DFT results

[vdW-DF2] ZnCdSnO3 (P-3m1): volume per atom = 14.4 Å³/atom
[DFT-PBEsol] Zn2GeSiP4 (I-42m): calculated direct gap Eg,dir = 0.534 eV
[HISS] Ni2LaMgAs2 (P-3m1): calculated band gap = 0.00 eV
[HSE06+BSE] Ge2N2O (Cmc21), +3% uniaxial strain along [010]: refractive index at λ = 589 nm from the Bethe–Salpeter equation = 2.083 [experiment: Ge2N2O (phase not stated): refractive index 1.8 (film, GeO2 layer nitrided by long ammonia anneal)]
[r²SCAN+D3(BJ)] SnTiS4 (P-3m1), +0.75% biaxial strain in the (0001) plane: cell length a = 3.571 angstrom, c-axis length = 11.58 angstrom, theoretical density = 3.830 g/cm³, mean NN distance = 2.501 angstrom, shortest S nearest-neighbour distance = 2.457 angstrom, d_max from S to its first coordination shell = 2.545 angstrom
[optB86b-vdW] NiTe2 (Pnnm): calculated band gap = 0.00 eV [experiment: NiTe2 (P-3m1): band gap 0 eV (a metal, no gap)]
[DFT (r2SCAN)] Al4CoNiIr2 (Cmmm): λep = 0.199, electron MFP at room temperature = 22.29 nm
[DFT (r2SCAN)] SnGeSi4 (P3m1), -0.8% uniaxial strain along [0001]: calculated band gap = 0.00 eV
[r²SCAN+rVV10] ordered Ir2Ge0.5Si0.5 (P4/mmm): ΔHf = -0.26 eV atom⁻¹
[DFT (r2SCAN)] Ba3MoO6 (C2/m), +1.5% biaxial strain in the (001) plane, other dimensions held: softest optical mode frequency at q = 0 (negative if unstable) = 57.44 cm-1, average high-frequency dielectric constant = 4.421, long-wavelength index of refraction (isotropic average) = 2.103
[PET-OMat-S (machine-learned potential)] Y4GaInN6 (Cm): modulus of rigidity (Hill average) = 46.18 GPa, Hill Young's modulus EH = 122.9 GPa, Poisson's ratio (Voigt–Reuss–Hill average) = 0.331, longitudinal wave speed cL in a polycrystal = 5.843 km s⁻¹, transverse wave speed cT in a polycrystalline solid = 2.936 km s⁻¹, θD^el = 388.1 K
[DFT (r2SCAN)] wurtzite SiC: softest optical mode frequency at q = 0 (negative if unstable) = 271.4 cm-1